Computed values

Rb2LiLuCl6 (rubidium lithium lutetium chloride) (space group Fm-3m), S substituting for Cl, 1 out of 24 by r²SCAN => M_tot per cell 1 μB, largest on-site spin moment 0.646 μB
NbPtGe (niobium platinum germanide) (space group P-6m2), neutral Ge antisite on the Nb site, 36-atom supercell, referenced to the pure elements by HSE06 (remark: doubtful: it includes the strain energy of another functional's geometry) => E_f 1.71 eV
ilmenite-type calcium metastannate(11-20), 11.0 Å slab by BLYP => CBM depth below vacuum 3.44 eV
ordered CuIn0.5Al0.5O2 (space group Imm2), Mg substituting for Al, 1 out of 4 by r²SCAN => M_tot per cell 1 μB, largest on-site spin moment 0.137 μB
intermetallic Sc3Ir2In3, (10-10)-oriented film, thickness ≈ 13 Å, indices referred to the ordered cell, Y substituted for the outermost Sc by PBEsol => ⟨dNN⟩ 2.732 angstrom, distance between the outermost atomic planes 11.98 angstrom, distance from a substituent to the closest unsubstituted atom of the slab 2.687 angstrom
intermetallic FeCo3PtNi3 (space group P2/m), Cu substituting for Co (next to 2 Co, 2 Fe, 6 Ni and 2 Pt), 1 out of 12 by optPBE-vdW => density of states within about 0.4 eV of the Fermi energy 1.109 states/eV per atom, spin polarisation in the vicinity of the Fermi level -50.82 %, M_tot per cell 37.3 μB, largest on-site spin moment 2.695 μB
intermetallic MgTiAu4, (010)-oriented film, t_film ≈ 9 Å, surface ∥ parent {001}_tet, Hg replacing the outermost Au by r²SCAN => WF 4.45 eV
PdBiAs (palladium bismuth arsenide) (space group P2_13), (001)-oriented surface, 9.5 Å slab by PBEsol => specific surface energy 0.64 J/m²
MnFeAl2 (space group I-4m2), (100) surface, 7.2 Å film by LDA => density of states within about 0.2 eV of the Fermi energy 0.844 states/eV per atom, spin polarisation in the vicinity of the Fermi level -27.75 %, largest on-site spin moment 3.214 μB
intermetallic BaLaAu4(11-20) (space group P6/mmm), 9.5 Å slab by HSE06 => theoretical band-gap energy 0.00 eV
willemite-II trisilicon tetranitride, C substituting for N, 1 out of 16 by HSE06 => theoretical gap between the highest occupied and lowest unoccupied levels 2.646 eV, M_tot per cell 1 μB, largest on-site spin moment 0.414 μB
KICl2 (potassium iododichloride) (space group C2/c), (001)-oriented surface, 4.3 Å slab by LDA => CBM depth below vacuum 3.83 eV
intermetallic CoAg3Cu2(100) (space group C2/m), 12.3 Å slab by HSE06 (remark: doubtful: it includes the strain energy of another functional's geometry) => specific surface energy 1.07 J/m²
Ge7Si4C3 (space group Cm), Sn substituting for C (site 1 of 3), 1 in 9 by GFN1-xTB (tight binding) => density of states within about 0.4 eV of the Fermi energy 0.120 states/eV per atom
YScZnIn (space group F-43m), (110) surface, 10.0 Å film by HSE12s (remark: doubtful: it includes the strain energy of another functional's geometry) => specific surface energy 1.12 J/m²
LaVO4 (space group P21/c), Y substituting for La, 1 in 4 by B3PW91 => theoretical maximum bandgap in the neighbourhood of the Fermi energy 5.320 eV, theoretical gap between the highest occupied and lowest unoccupied levels 5.320 eV [experiment: undoped LaVO4 (monoclinic monazite, P21/c): band gap = 3.4 eV (powder, 300 K, diffuse reflectance)]
MgZnO2 (space group P4/nmm), (100) surface, 6.0 Å film by HISS => theoretical band-gap energy 3.19 eV [experiment: MgZnO2 (alloy, P63mc): band gap = 4.5 eV (film)]
Pd5HgSe (palladium mercury selenide) (space group P4/mmm), I substituting for Se, 1 out of 4 by HSE06 => density of states within about 0.4 eV of the Fermi energy 0.249 states/eV per atom
CaRhZn (space group Pnma) by vdW-DF3-opt1 => density of states within about 0.4 eV of the Fermi energy 0.435 states/eV per atom
Na3Bi3ZrS8 (sodium bismuth zirconium sulfide) (space group R-3m) by r2SCAN+rVV10 => electron effective mass m* 0.44 m_0
NaLuSe2 (sodium lutetium selenide) (space group R-3m), (11-20)-oriented surface, 6.0 Å slab by PBEsol => CBM depth below vacuum 3.06 eV
MnSe (space group P4/nmm), Cl substituting for Se, 1 in 16 by r2SCAN+rVV10 (remark: doubtful) => M_tot per cell 0.000 μB, largest on-site spin moment 4.210 μB
Pd3Se (palladium selenide) (space group Cmcm) by optB88-vdW (remark: doubtful: it includes the strain energy of another functional's geometry) => formation energy per atom -0.09 eV atom⁻¹
glaserite-type V2YbK3O8 by HSE06 (remark: doubtful; 4f levels left out) => theoretical maximum bandgap in the neighbourhood of the Fermi energy 4.848 eV
HgMg2S2Te (space group P3m1) by AK13 => electron effective mass m* 0.31 m_0
TaGe2 (tantalum digermanide) (space group P3_212), neutral Ge vacancy defect, in the germanium-rich limit, using a cell of 27 atoms by r²SCAN => E_f 1.11 eV
Sr2CuO2At (space group R-3m), Cd substituting for Cu, 1 in 4 by r²SCAN => M_tot per cell 1 μB, largest on-site spin moment 0.180 μB
Mg2B (magnesium boride) (space group C2/m), (010)-oriented surface, 9.4 Å slab by rMS-RPBEl (remark: doubtful) => density of states within about 0.2 eV of the Fermi energy 0.364 states/eV per atom
intermetallic Sr3Ru4Sn4 (space group I-43m), Pb substituting for Sn, dopant: Pb, 25% by r2SCAN+rVV10 => density of states within about 0.4 eV of the Fermi energy 0.659 states/eV per atom
BaLaAuTe3 (barium lanthanum gold telluride) (space group Cmcm), neutral La antisite on the Au site, 36-atom supercell, referenced to the pure elements by PBEsol+D3 (remark: doubtful: it includes the strain energy of another functional's geometry) => E_f -0.04 eV
intermetallic TaIr2Cu (space group P4/mmm), Mo substituting for Ta, 1 out of 8 by LDA => density of states within about 0.4 eV of the Fermi energy 0.436 states/eV per atom
WSnS4 (tungsten tin sulfide) (space group P-3m1), neutral S antisite on the W site, 48-atom supercell, referenced to the pure elements by r2SCAN+rVV10 => E_f 5.66 eV